DFT results

| crystal | functional | V/N [Å^3/atom] | experimental value |
|---|---|---|---|
| simple cubic antimony | DFT (PBEsol) | 28.7 | volume 31.55 Å³/atom (diffraction) |